formula; space group; case; theory; remark; result; measured
wurtzite silicon carbide; -; from an initial WZ structure; LDA; doubtful: it includes the strain energy of another functional's geometry; structural energy difference relative to the R3m form 3.43 meV atom⁻¹; -
Pb5C4Ge; P3m1; -; LDA; doubtful: it includes the strain energy of another functional's geometry; ΔHf 1.32 eV atom⁻¹; -
delafossite copper gallium oxide; -; -; PBEsol; -; average volume per atom 10.9 Å³/atom; volume = 11.32 Å³/atom (diffraction)
SnAsSe3; -; sheet, +4.8% uniaxial strain in its plane, at right angles to a shortest lattice vector; HSE03; -; E_vac − E_VBM 5.48 eV; -
LuNbO4 (lutetium niobate); P-4m2; cell parameters taken from ScNbO4; PBEsol; -; "lowest ω_opt(Γ) (< 0 if imaginary) -149.9 cm-1; mean electronic dielectric constant ε∞ 6.617"; -
rocksalt germanium selenide; -; (001) biaxial strain, ε = -1.5%; MS2; -; "strain energy 6.156 meV atom⁻¹; average in-plane normal stress (+ tensile, − compressive) -3.108 GPa"; -
ordered TiS1.5Te0.5; P3m1; -; optB88-vdW; -; computed bandgap 0.00 eV; -
La3Fe7Si2; P63/mmc; -; PBE; -; maximum local spin moment 2.270 μ_B; -